{"compound": "β-copper monochloride", "method": "GGA-PBEsol", "volume per atom [Å^3/atom]": 19, "measured": "volume 21.25 Å³/atom (diffraction)"}
{"compound": "Fe3Ni2", "space_group": "C2/m", "system": "under uniaxial strain of -2.25% in the [001] direction", "method": "PET-OMat-S (machine-learned potential)", "total energy per atom referenced to zero strain [meV atom⁻¹]": 5.779, "σ (uniaxial, tension positive) [GPa]": -7.565}